formula, space group, system, functional, remark, result, experiment
KBaFe4As4, C2/m, -, MACE-MPA-0 (machine-learned potential), -, Hill-averaged shear modulus G_H 35.21 GPa; aggregate Young's modulus Y (VRH) 93.88 GPa, -
Sc2InGaN4, Cmmm, -, SevenNet-0 (machine-learned potential), -, Hill-averaged shear modulus G_H 101.1 GPa; aggregate Young's modulus Y (VRH) 260.3 GPa, -
SrPbTi2O6, Fm-3m, -, r2SCAN+rVV10, -, Hill-averaged shear modulus G_H 114.0 GPa; aggregate Young's modulus Y (VRH) 286.2 GPa; elastic stiffness constant C11 343.1 GPa; elastic stiffness constant C12 120.2 GPa; elastic stiffness constant C44 115.8 GPa, -
SnHf2N4, Imma, -, PET-MAD-S 1.6 (machine-learned potential), -, Hill-averaged shear modulus G_H 92.31 GPa; aggregate Young's modulus Y (VRH) 240.1 GPa; Poisson's ratio (Voigt–Reuss–Hill average) 0.301; polycrystalline longitudinal elastic wave velocity v_l 5.803 km s⁻¹; polycrystalline transverse sound velocity 3.098 km s⁻¹; Θ_D (elastic) 436.9 K, -
Lu4Bi3P, Pm-3m, at the lattice parameters of Lu4Sb3P, PET-MAD-S 1.6 (machine-learned potential), -, Hill-averaged shear modulus G_H 45.39 GPa; aggregate Young's modulus Y (VRH) 114.0 GPa; elastic stiffness constant C11 196.7 GPa; elastic stiffness constant C12 17.99 GPa; elastic stiffness constant C44 27.79 GPa; Poisson's ratio (Voigt–Reuss–Hill average) 0.255, -
NaTl3, Pm-3m, -, MACE-MPA-0 (machine-learned potential), -, Hill-averaged shear modulus G_H 5.30 GPa; aggregate Young's modulus Y (VRH) 14.65 GPa; elastic stiffness constant C11 23.88 GPa; elastic stiffness constant C12 19.51 GPa; elastic stiffness constant C44 9.45 GPa; Poisson's ratio (Voigt–Reuss–Hill average) 0.384, -
In2AlAs3, P3m1, -, PBEsol, -, Hill-averaged shear modulus G_H 30.14 GPa; aggregate Young's modulus Y (VRH) 77.59 GPa; elastic stiffness constant C11 106.8 GPa; elastic stiffness constant C12 40.74 GPa; elastic stiffness constant C13 34.13 GPa, -
ordered InSb0.25P0.75, P-43m, -, PET-OMAD-S (machine-learned potential), -, Hill-averaged shear modulus G_H 27.60 GPa; aggregate Young's modulus Y (VRH) 71.22 GPa; elastic stiffness constant C11 81.08 GPa; elastic stiffness constant C12 44.37 GPa; elastic stiffness constant C44 36.28 GPa; Poisson's ratio (Voigt–Reuss–Hill average) 0.290, -
Ag2CuAl2, R3m, -, EAM (force field), -, Hill-averaged shear modulus G_H 33.68 GPa; aggregate Young's modulus Y (VRH) 91.26 GPa; elastic stiffness constant C11 163.0 GPa; elastic stiffness constant C12 85.46 GPa; elastic stiffness constant C13 73.73 GPa; elastic stiffness constant C33 154.3 GPa, -
HfSi7C8, P3m1, -, SevenNet-l3i5 (machine-learned potential), -, Hill-averaged shear modulus G_H 84.15 GPa; aggregate Young's modulus Y (VRH) 220.3 GPa; elastic stiffness constant C11 350.9 GPa; elastic stiffness constant C12 124.0 GPa; elastic stiffness constant C13 91.16 GPa; elastic stiffness constant C33 414.7 GPa, -
zinc-blende GaAs, F-43m, -, PET-OMat-S (machine-learned potential), -, Hill-averaged shear modulus G_H 38.34 GPa; aggregate Young's modulus Y (VRH) 94.53 GPa; elastic stiffness constant C11 95.18 GPa; elastic stiffness constant C12 40.85 GPa; elastic stiffness constant C44 48.30 GPa, "shear modulus = 46.6 GPa, Young's modulus = 120 GPa (zincblende), C11 = 118.8 GPa (zinc blende), C12 = 53.2 GPa (zincblende, single crystal, pure), C44 = 59.4 GPa (zinc blende)"
Al3P2As, P3m1, -, MACE-MPA-0+D3(BJ) (machine-learned potential), -, Hill-averaged shear modulus G_H 40.17 GPa; aggregate Young's modulus Y (VRH) 106.0 GPa; elastic stiffness constant C11 162.1 GPa; elastic stiffness constant C12 70.44 GPa; elastic stiffness constant C13 60.52 GPa; elastic stiffness constant C33 175.5 GPa, -
stishovite (silica), -, -, rigid-ion Morse (force field), -, Hill-averaged shear modulus G_H 144.5 GPa; aggregate Young's modulus Y (VRH) 373.1 GPa; elastic stiffness constant C11 458.1 GPa; elastic stiffness constant C12 127.2 GPa; elastic stiffness constant C13 247.6 GPa; elastic stiffness constant C33 601.7 GPa, "shear modulus = 220 GPa (ultrasonic sound velocities), Young's modulus = 536.2 GPa (single crystal, Hill average of measured single-crystal constants), C11 = 466 GPa (stishovite, Brillouin scattering), C12 = 211 GPa (stishovite (rutile structure), 298 K), C13 = 204 GPa (stishovite, Brillouin scattering), C33 = 776 GPa (stishovite (rutile structure), 298 K)"
ordered CdS0.5Te0.5, R3m, -, PBE, doubtful, Hill-averaged shear modulus G_H 13.80 GPa; aggregate Young's modulus Y (VRH) 37.22 GPa; elastic stiffness constant C11 62.57 GPa; elastic stiffness constant C12 31.11 GPa; elastic stiffness constant C13 27.45 GPa; elastic stiffness constant C33 70.29 GPa, -
C5Si, P-3m1, -, PET-MAD-S 1.6 (machine-learned potential), -, Hill-averaged shear modulus G_H 312.9 GPa; aggregate Young's modulus Y (VRH) 720.1 GPa; elastic stiffness constant C11 740.6 GPa; elastic stiffness constant C12 131.9 GPa; elastic stiffness constant C13 94.17 GPa; elastic stiffness constant C33 987.5 GPa, -
Zn6SSe5, R3, -, SevenNet-l3i5 (machine-learned potential), -, Hill-averaged shear modulus G_H 22.52 GPa; aggregate Young's modulus Y (VRH) 59.96 GPa; elastic stiffness constant C11 90.64 GPa; elastic stiffness constant C12 48.17 GPa; elastic stiffness constant C13 36.31 GPa; elastic stiffness constant C33 110.5 GPa, -
chalcopyrite AgGaSe2, I-42d, -, PET-MAD-S 1.6 (machine-learned potential), -, Hill-averaged shear modulus G_H 17.23 GPa; aggregate Young's modulus Y (VRH) 46.64 GPa; elastic stiffness constant C11 72.11 GPa; elastic stiffness constant C12 47.72 GPa; elastic stiffness constant C13 45.33 GPa; elastic stiffness constant C33 60.48 GPa, "C11 = 80.1 GPa (inelastic neutron scattering), C12 = 51.6 GPa (inelastic neutron scattering), C13 = 52.6 GPa (inelastic neutron scattering), C33 = 70.7 GPa (inelastic neutron scattering)"
ordered Hf0.5Zr0.5Si, P4/mmm, -, PET-MAD-S 1.6 (machine-learned potential), -, Hill-averaged shear modulus G_H 44.01 GPa; aggregate Young's modulus Y (VRH) 118.1 GPa; elastic stiffness constant C11 187.5 GPa; elastic stiffness constant C12 158.5 GPa; elastic stiffness constant C13 27.10 GPa; elastic stiffness constant C33 317.0 GPa, -
Ga4PAs2Sb, Pm, -, PBE, doubtful, Hill-averaged shear modulus G_H 37.44 GPa; aggregate Young's modulus Y (VRH) 92.57 GPa; Poisson's ratio (Voigt–Reuss–Hill average) 0.236; empirically predicted hardness H_V 5.654 GPa; polycrystalline longitudinal elastic wave velocity v_l 4.692 km s⁻¹; polycrystalline transverse sound velocity 2.758 km s⁻¹, -
SnSi11, P-4m2, -, GFN1-xTB (tight binding), -, Hill-averaged shear modulus G_H 41.28 GPa; aggregate Young's modulus Y (VRH) 106.0 GPa; elastic stiffness constant C11 144.9 GPa; elastic stiffness constant C12 37.49 GPa; elastic stiffness constant C13 61.60 GPa, -
cadmium sulfide, F-43m, at the lattice parameters of CdSe, SevenNet-l3i5 (machine-learned potential), -, Hill-averaged shear modulus G_H 18.24 GPa; aggregate Young's modulus Y (VRH) 44.73 GPa; elastic stiffness constant C11 44.13 GPa; elastic stiffness constant C12 18.77 GPa; elastic stiffness constant C44 23.27 GPa; Poisson's ratio (Voigt–Reuss–Hill average) 0.226, "unstrained CdS (P63mc): Young's modulus = 41 GPa (polycrystal, 298 K), Poisson's ratio = 0.38; unstrained CdS (hexagonal, P63mc): shear modulus = 15 GPa (polycrystal, 293 K)"
Co2Ni3Si10, R-3m, -, PET-OMat-S (machine-learned potential), -, Hill-averaged shear modulus G_H 48.79 GPa; aggregate Young's modulus Y (VRH) 132.1 GPa; elastic stiffness constant C11 222.3 GPa; elastic stiffness constant C12 118.2 GPa; elastic stiffness constant C13 110.0 GPa; elastic stiffness constant C33 229.9 GPa, -
PbSi2, P3m1, at the lattice parameters of SnSi2, PET-OMat-S (machine-learned potential), -, Hill-averaged shear modulus G_H 27.70 GPa; aggregate Young's modulus Y (VRH) 73.09 GPa; elastic stiffness constant C11 106.5 GPa; elastic stiffness constant C12 49.69 GPa; elastic stiffness constant C13 42.33 GPa; elastic stiffness constant C33 124.6 GPa, -
Co2Ni2SiGe3, Pm, -, PET-OMat-S (machine-learned potential), -, Hill-averaged shear modulus G_H 57.14 GPa; aggregate Young's modulus Y (VRH) 151.9 GPa; Poisson's ratio (Voigt–Reuss–Hill average) 0.329; polycrystalline longitudinal elastic wave velocity v_l 5.429 km s⁻¹; polycrystalline transverse sound velocity 2.739 km s⁻¹; Θ_D (elastic) 387.7 K, -
TbIrSi2, Immm, -, PET-OMat-S (machine-learned potential), -, Hill-averaged shear modulus G_H 69.49 GPa; aggregate Young's modulus Y (VRH) 178.7 GPa; Poisson's ratio (Voigt–Reuss–Hill average) 0.286; polycrystalline longitudinal elastic wave velocity v_l 4.958 km s⁻¹; polycrystalline transverse sound velocity 2.716 km s⁻¹; Θ_D (elastic) 344.3 K, -
copper, Fm-3m, -, EAM (force field), -, Hill-averaged shear modulus G_H 47.97 GPa; aggregate Young's modulus Y (VRH) 129.0 GPa; elastic stiffness constant C11 170.0 GPa; elastic stiffness constant C12 121.8 GPa; elastic stiffness constant C44 75.82 GPa; Γ-point frequency of the computational cell's topmost phonon branch 278.1 cm^-1, "shear modulus = 48.3 GPa (293 K, isotropic aggregate), Young's modulus = 117 GPa (fcc), C11 = 170 GPa (fcc, single crystal, 298 K), C12 = 123 GPa (fcc, single crystal, 298 K), C44 = 75.5 GPa (fcc, single crystal, 298 K)"
MnFe2PdNi8, Pmmm, -, MACE-MPA-0 (machine-learned potential), -, Hill-averaged shear modulus G_H 96.69 GPa; aggregate Young's modulus Y (VRH) 248.6 GPa; Poisson's ratio (Voigt–Reuss–Hill average) 0.286; polycrystalline longitudinal elastic wave velocity v_l 6.053 km s⁻¹; polycrystalline transverse sound velocity 3.315 km s⁻¹; Θ_D (elastic) 485.0 K, -
magnesium hafnate, Pnma, -, MACE-MPA-0 (machine-learned potential), -, Hill-averaged shear modulus G_H 93.66 GPa; aggregate Young's modulus Y (VRH) 237.5 GPa; Poisson's ratio (Voigt–Reuss–Hill average) 0.268; polycrystalline longitudinal elastic wave velocity v_l 6.384 km s⁻¹; polycrystalline transverse sound velocity 3.595 km s⁻¹; Θ_D (elastic) 527.6 K, -
SnTiReTe6, Cm, -, PET-OMat-S (machine-learned potential), -, Hill-averaged shear modulus G_H 12.12 GPa; aggregate Young's modulus Y (VRH) 30.21 GPa; Poisson's ratio (Voigt–Reuss–Hill average) 0.246; polycrystalline longitudinal elastic wave velocity v_l 2.366 km s⁻¹; polycrystalline transverse sound velocity 1.373 km s⁻¹; Θ_D (elastic) 142.7 K, -
Ni2BiBr, P-4m2, -, PET-OMat-S (machine-learned potential), -, Hill-averaged shear modulus G_H 10.75 GPa; aggregate Young's modulus Y (VRH) 30.21 GPa; elastic stiffness constant C11 69.80 GPa; elastic stiffness constant C12 26.83 GPa; elastic stiffness constant C13 49.67 GPa; elastic stiffness constant C33 133.3 GPa, -
Cd2HgSTe2, P3m1, -, Stillinger-Weber (force field), -, Hill-averaged shear modulus G_H 21.42 GPa; aggregate Young's modulus Y (VRH) 55.88 GPa; elastic stiffness constant C11 76.79 GPa; elastic stiffness constant C12 32.38 GPa; elastic stiffness constant C13 31.58 GPa; elastic stiffness constant C33 84.50 GPa, -
Ir4Pd4GeSi7, Pm, -, PET-OMat-S (machine-learned potential), -, Hill-averaged shear modulus G_H 73.24 GPa; aggregate Young's modulus Y (VRH) 192.5 GPa; Poisson's ratio (Voigt–Reuss–Hill average) 0.314; polycrystalline longitudinal elastic wave velocity v_l 5.169 km s⁻¹; polycrystalline transverse sound velocity 2.690 km s⁻¹; Θ_D (elastic) 363.3 K, -